Q: What does DFT (r2SCAN) give for Cu2BeSnTe4 (I-42m)?
A: The volume is 27.2 Å³ per atom.

Task: estimate the DFT (r2SCAN) result for tetragonal Ti3P (P4_2/n, no. 86).
Answer: volume 15.4 Å³ per atom

Q: What does DFT (r2SCAN) give for K2Zn3F8 (C2/m)?
A: The volume is 15.2 Å³ per atom.

In experiments on Ti5BaO11 (P21/c), the volume is 11.77 Å³/atom (diffraction).
Task: estimate the r2SCAN+U result for monoclinic Ti5BaO11 (P2_1/c, no. 14).
Answer: volume 11.9 Å³ per atom

Task: estimate the DFT (r2SCAN) result for orthorhombic Sr2AsF (Pmmn, no. 59).
Answer: volume 26.8 Å³ per atom

Q: What does r2SCAN+rVV10 give for Rb6Au2Se (R-3m)?
A: The volume is 47.1 Å³ per atom.

Q: What does DFT (r2SCAN) give for rhombohedral Mn3V2Ti3 (R3m, no. 160)?
A: The volume is 14.1 Å³ per atom.

Task: estimate the DFT (r2SCAN) result for AgHg2AlS4 (I-42m).
Answer: volume 23.5 Å³ per atom

In the lab, Rb2Sb4S7 (P21/c) shows a volume of 28.39 Å³/atom (diffraction).
Task: estimate the r2SCAN+rVV10 result for triclinic Rb2Sb4S7 (P-1, no. 2).
Answer: volume 30.3 Å³ per atom

Task: estimate the DFT (r2SCAN) result for rhombohedral MnMgN2 (R-3m, no. 166).
Answer: volume 9.0 Å³ per atom

Q: What does r2SCAN+rVV10 give for Sr2MgTeO6 (C2/m)?
A: The volume is 12.3 Å³ per atom.

Q: What does DFT (r2SCAN) give for cubic Cu13Ni3 (Im-3m, no. 229)?
A: The volume is 11.2 Å³ per atom.

Task: estimate the DFT (r2SCAN) result for rhombohedral Ba3B2O6 (R-3c, no. 167).
Answer: volume 16.1 Å³ per atom

Task: estimate the r2SCAN+rVV10 result for monoclinic ordered CdSnSb1.5P0.5 (C2, no. 5).
Answer: volume 31.8 Å³ per atom

Task: estimate the DFT (r2SCAN) result for cubic Ni4Ti3As4 (P-43m, no. 215).
Answer: volume 15.6 Å³ per atom

Q: What does DFT (r2SCAN) give for rhombohedral Sc2GeTe (R-3m, no. 166)?
A: The volume is 23.4 Å³ per atom.

Q: What does DFT (r2SCAN) give for tetragonal V2GdO4 (I4_1/amd, no. 141)?
A: The volume is 11.4 Å³ per atom.

Q: What does DFT (r2SCAN) give for B2 AlCo (Pm-3m, no. 221)?
A: The volume is 11.4 Å³ per atom.

Measurements on FeSmO3 (Pnma) find a volume of 11.64 Å³/atom (296 K, diffraction).
Task: estimate the DFT (r2SCAN) result for orthoferrite FeSmO3.
Answer: volume 11.6 Å³ per atom

As measured, MnRbO4 (Pnma) has a volume of 17.42 Å³/atom (diffraction).
Q: What does r2SCAN+rVV10 give for monoclinic MnRbO4 (P2_1/c, no. 14)?
A: The volume is 16.9 Å³ per atom.

Task: estimate the DFT (r2SCAN) result for cubic KCs2SbF6 (Fm-3m, no. 225).
Answer: volume 21.3 Å³ per atom

Task: estimate the rev-vdW-DF2 result for As2Se2S (C2/m).
Answer: volume 23.1 Å³ per atom

When Ga2CdSe4 (I-4) is measured, the volume is 25.28 Å³/atom (diffraction).
Task: estimate the r2SCAN+rVV10 result for defect chalcopyrite Ga2CdSe4.
Answer: volume 25.5 Å³ per atom

Q: What does DFT-PBEsol give for CaNbO3 (Pnma)?
A: The volume is 12.1 Å³ per atom.

As measured, MoCaO4 (I41/a) has a volume of 12.98 Å³/atom (diffraction).
Task: estimate the DFT (r2SCAN) result for scheelite-type MoCaO4.
Answer: volume 12.9 Å³ per atom

Q: What does r2SCAN+U give for TmMn2O5 (Pbam)?
A: The volume is 10.7 Å³ per atom.

Q: What does DFT (r2SCAN) give for Mn2FeSn3 (Cmmm)?
A: The volume is 19.3 Å³ per atom.

Experiment gives P3N5 (Imm2) a volume of 9.25 Å³/atom (diffraction).
Q: What does DFT (r2SCAN) give for gamma-P3N5 (Imm2)?
A: The volume is 9.4 Å³ per atom.

Measurements on NiMnSb (F-43m) find a volume of 17.35 Å³/atom (diffraction).
Task: estimate the DFT (r2SCAN) result for C1b NiMnSb.
Answer: volume 17.1 Å³ per atom

Measurements on MnSb2O6 (P321) find a volume of 11.75 Å³/atom (diffraction).
Q: What does r2SCAN+U give for trigonal MnSb2O6 (P321, no. 150)?
A: The volume is 11.9 Å³ per atom.

Task: estimate the DFT (r2SCAN) result for tetragonal Au3BaGe (P4/nmm, no. 129).
Answer: volume 23.5 Å³ per atom

Q: What does r2SCAN+rVV10 give for monoclinic AlIn2PS3 (Cm, no. 8)?
A: The volume is 25.0 Å³ per atom.